| Crystal | Space group | Method | Remark | Result | experiment |
|---|---|---|---|---|---|
| tetragonal Ce1 La1 Sb1 | I4/mmm | DFT-PBE | - | largest atomic magnetic moment 0.53 μB; volume magnetization μ0M 0.00 T; Fermi-level spin polarization magnitude 0.0 %; energy of the lowest non-ferromagnetic order relative to the ferromagnetic state -1 meV per magnetic atom | - |
| orthorhombic Au2 Ti1 | Immm | DFT-r2SCAN | - | largest atomic magnetic moment 0.65 μB; volume magnetization μ0M 0.00 T; Fermi-level spin polarization magnitude 0.0 %; energy of the lowest non-ferromagnetic order relative to the ferromagnetic state -18 meV per magnetic atom | - |
| orthorhombic As2 Cs1 Li1 Mn2 | Pmmn | r2SCAN+rVV10 | - | largest atomic magnetic moment 4.06 μB; volume magnetization μ0M 0.00 T; energy of the lowest non-ferromagnetic order relative to the ferromagnetic state -259 meV per magnetic atom | - |
| rhombohedral O3 Sb1 V1 | R3̄ | r2SCAN+rVV10 | - | largest atomic magnetic moment 1.42 μB; volume magnetization μ0M 0.00 T | - |
| tetragonal Mg1 Mn1 Pt2 | I4/mmm | DFT-r2SCAN | - | largest atomic magnetic moment 4.10 μB; volume magnetization μ0M 0.00 T; Fermi-level spin polarization magnitude 0.0 %; energy of the lowest non-ferromagnetic order relative to the ferromagnetic state -64 meV per magnetic atom | - |
| orthorhombic Cs2 Fe1 O5 V1 | Ima2 | r2SCAN+U | - | largest atomic magnetic moment 3.70 μB; volume magnetization μ0M 0.00 T; energy of the lowest non-ferromagnetic order relative to the ferromagnetic state -188 meV per magnetic atom | - |
| RbFeO2 | Pna21 | r2SCAN+U | - | largest atomic magnetic moment 3.67 μB; volume magnetization μ0M 0.00 T; energy of the lowest non-ferromagnetic order relative to the ferromagnetic state -334.5 meV per magnetic atom | RbFeO2 (Pbca): ordered moment = 3.925 μB (for Fe, neutron powder diffraction) |
| tetragonal F6 K3 Mo2 N1 | I4/mmm | DFT-r2SCAN | - | largest atomic magnetic moment 0.94 μB; volume magnetization μ0M 0.00 T; energy of the lowest non-ferromagnetic order relative to the ferromagnetic state -187 meV per magnetic atom | - |
| rhombohedral Cr1 O3 V1 | R3̄ | DFT-r2SCAN | - | largest atomic magnetic moment 2.36 μB; volume magnetization μ0M 0.00 T; energy of the lowest non-ferromagnetic order relative to the ferromagnetic state -45 meV per magnetic atom | - |
| tetragonal Br1 Fe1 Sc1 | P4/nmm | r2SCAN+rVV10 | the magnetic order is undecided | largest atomic magnetic moment 2.55 μB; volume magnetization μ0M 0.00 T; Fermi-level spin polarization magnitude 0.0 %; energy of the lowest non-ferromagnetic order relative to the ferromagnetic state -0.5 meV per magnetic atom | - |
| TlNiCl3 | R-3m | r2SCAN+rVV10 | - | largest atomic magnetic moment 1.57 μB; volume magnetization μ0M 0.00 T; energy of the lowest non-ferromagnetic order relative to the ferromagnetic state -83 meV per magnetic atom | - |
| K2CuFeCl6 | C2/m | r2SCAN+rVV10 | - | largest atomic magnetic moment 3.79 μB; volume magnetization μ0M 0.00 T; Fermi-level spin polarization magnitude 0.0 %; energy of the lowest non-ferromagnetic order relative to the ferromagnetic state -67 meV per magnetic atom | - |
| rhombohedral Ca2 F15 Ni3 | R3 | r2SCAN+U | the magnetic order is undecided | largest atomic magnetic moment 2.16 μB; volume magnetization μ0M 0.14 T; energy of the lowest non-ferromagnetic order relative to the ferromagnetic state 0.0 meV per magnetic atom | - |
| MgV3O4 | I4/mmm | r2SCAN+U | - | largest atomic magnetic moment 2.19 μB; volume magnetization μ0M 0.00 T; energy of the lowest non-ferromagnetic order relative to the ferromagnetic state -272.6 meV per magnetic atom | - |
| hexagonal Sc₃In | - | DFT-PBE | - | largest atomic magnetic moment 0.34 μB; volume magnetization μ0M 0.18 T; Fermi-level spin polarization magnitude 45 %; energy of the lowest non-ferromagnetic order relative to the ferromagnetic state 5 meV per magnetic atom | ordered moment = 0.045 μB (for Sc, zero-field magnetization extrapolated to T = 0), net moment = 0.0338 μB/atom (extrapolated to 0 K, by magnetisation measurements) |
| triclinic Cr3 F2 O18 V16 | P1̄ | r2SCAN+U | - | largest atomic magnetic moment 3.14 μB; volume magnetization μ0M 0.11 T | - |